First-principles data

MnSc₂HfSe₆ [No. 43]; r2SCAN+rVV10; average volume per atom: 23.5 A^3/atom
CuFe(BO₃)₂ [No. 148]; r2SCAN+U; average volume per atom: 8.8 A^3/atom
ScTaO₃(SO₄) [No. 1]; r2SCAN+rVV10; average volume per atom: 12.0 A^3/atom
Ti₈Si [No. 164]; r2SCAN; average volume per atom: 16.4 A^3/atom
Na₃Os₅Pb₂ [No. 164]; r2SCAN; average volume per atom: 22.1 A^3/atom
polydymite (Ni₃S₄); r2SCAN; average volume per atom: 14.9 A^3/atom; vs lab value: volume = 15.10 Å³/atom (diffraction)
V5Mn4Al2Si [P-3m1]; r2SCAN; average volume per atom: 13.2 A^3/atom
SrCaFeNbO₆ [No. 15]; r2SCANh; average volume per atom: 12.1 A^3/atom